Calculated properties

Ti₄Ir₂Co₄NiPtAl₄ (I-42m) / r²SCAN / calculated band gap: 0.00 eV
Pd9Al2Bi (P4/mmm) / r²SCAN / density of states within about 0.4 eV of the Fermi level: 0.547 states/eV per atom
Ag₄Cu₃ (I4mm) / GGA-PBEsol / density of states within about 0.4 eV of the Fermi level: 0.281 states/eV per atom
Ag₈Al₃ (C2/m), (001) facet, film 10.1 angstroms in thickness / MS1 / density of states within about 0.2 eV of the Fermi level: 0.286 states/eV per atom
ScInGaAlO₆ (R3) / r²SCAN / volume: 10.3 Å³/atom
Si3C2Ge (P-4m2), neutral C interstitial, 48-atom cell / HSE06 / density of states within about 0.4 eV of the Fermi level: 0.133 states/eV per atom
CoMnS3 (P21/m), (100) surface, 11.3 Å film / r²SCAN / density of states within about 0.2 eV of the Fermi level: 0.260 states/eV per atom / spin polarisation near the Fermi level: 99.55 % / largest spin moment on one atom: 3.743 μB
Fe₃Co (P4/nmm), (100) facet, film 4.2 angstroms in thickness / HSE06 (remark: doubtful: it includes the strain energy of another functional's geometry) / surface energy: 2.40 J/m2
wurtzite-derived Zn₂PN₃ / r²SCAN / lattice constant a: 9.329 Å / lattice constant b: 5.448 Å / lattice constant c: 4.931 Å; vs measured: a = 9.378, b = 5.477, c = 4.924 Å (powder X-ray diffraction, on the paper's own axes)
pseudolyonsite (Cu₃V₂O₈) / HISS (remark: not the ground state; doubtful) / calculated widest gap near the Fermi level: 3.570 eV; vs measured: Cu3V2O8 (phase not stated): band gap 2.0 eV (indirect)
Ba₄MnNi₃As₄N₂ (P1) / r²SCAN (remark: doubtful) / density: 6.112 g/cm³ / mean distance to the nearest neighbour: 2.268 Å / lattice constant a: 6.256 Å / lattice constant b: 6.730 Å / lattice constant c: 8.258 Å / mean distance from Ni to its nearest neighbour: 1.797 Å
Hf₈C₃N₃ (P-1), neutral Vac_{C} defect (site 1 of 2), 28 atoms per supercell, pure elements as reference / MS1 (remark: doubtful: it includes the strain energy of another functional's geometry) / formation energy: 1.64 eV
HfTi₅Ga₆ (Immm), (001) facet, film 17.9 angstroms in thickness / HSE06 / work function: 4.08 eV
Y4ZnAl, (101) film, about 10 Å thick, with Lu for the outermost Y / GGA-PBEsol / density of states within about 0.2 eV of the Fermi level: 1.101 states/eV per atom
NaBiHf₂O₆ (Imm2), neutral Naᵢ defect, 30-atom supercell / r²SCAN (remark: doubtful: differences from other cells or methods may come from unequal k-meshes, smearings or other settings) / largest spin moment on one atom: 0.171 μB
Mg₃WN₃ (Cmcm), (001) facet, film 8.9 angstroms in thickness / HSE06 / calculated band gap: 0.00 eV
BeSnSb₂, film with its surfaces parallel to the (110) planes, ~11 Å thick, indexed on the ordered crystal's axes, outermost Sb replaced by P / HISS / ionization energy: 5.24 eV
BaScCuSe₃ (P2₁/m) / GGA-PBEsol (remark: doubtful: the gap is so narrow that the bands may be inverted) / hole mass (harmonic mean over directions): 0.573 m_e
MgTiF₆ (R-3), Au_{Mg} defect, 1 out of 4 / HSE06 (remark: doubtful) / calculated widest gap near the Fermi level: 1.707 eV
Zr₆NbMoC₈ (C2/m), S_{C} defect (site 2 of 4), 1 out of 24 / r²SCAN (remark: doubtful: the cell's symmetry or starting geometry may have kept it from a lower structure) / substitution energy: -1.02 eV
In8PAs3Sb4 (Pm), neutral In vacancy (site 5 of 8), 32-atom cell, from the pure elements / r²SCAN+SOC (remark: doubtful: it includes the strain energy of another functional's geometry) / formation energy: 3.02 eV
Y₆Si₂SbTe₃ (P-1), neutral Vac_{Si} defect, 36 atoms per supercell, pure elements as reference / GGA-PBEsol / formation energy: 2.33 eV
ordered Ba₀.₅Sr₀.₅RuTeO₆ (C2) / HISS / hole mass (harmonic mean over directions): 2.782 m_e / largest spin moment on one atom: 1.379 μB / energy of mixing from SrRuTeO6 and BaRuTeO6 in the P312 structure: 7.433 meV/atom
Ba2AlBiO6 (Fm-3m) / LDA (remark: doubtful: it includes the strain energy of another functional's geometry) / formation energy: -2.57 eV/atom
LiFeTi₂O₆ (R3), neutral Li_{Ti} defect (6-fold site), 40-atom supercell / GGA-PBEsol (remark: not the ground state; doubtful: the moment doesn't fit the electron count, so bands are partly filled on this k-mesh) / net spin moment of the cell: 14.77 μB / largest spin moment on one atom: 3.134 μB
ordered Mg₀.₅Hg₀.₂₅Zn₀.₂₅S (P3m1), In_{Hg} defect, 1 out of 4 / HSE06 / calculated widest gap near the Fermi level: 2.205 eV / calculated gap between filled and empty levels: 0.000 eV
Ba2SrPd9 (C2/m) / HISS (remark: doubtful: the average over energy may be far from the value at the Fermi level itself, and can even change the other way) / density of states within about 0.4 eV of the Fermi level: 0.518 states/eV per atom
Rb₈Sn₄Te₁₉I (Cm) / HSE06 / calculated widest gap near the Fermi level: 0.584 eV / calculated gap between filled and empty levels: 0.000 eV
MgSn₅ (P-62m) / LDA / density of states within about 0.2 eV of the Fermi level: 0.519 states/eV per atom
BaZn₂Bi₂ (P-3m1), In_{Zn} defect, 1 out of 12 / HSE06 / density of states within about 0.4 eV of the Fermi level: 0.138 states/eV per atom
ordered Sc₃Te₀.₅Se₀.₅ (Amm2) / HSE06 / formation energy: -0.79 eV/atom
ZrTaCoSi₂ (I-4m2), (100) facet, film 3.8 angstroms in thickness / GGA-PBEsol / net magnetic moment: 0.00 μB/atom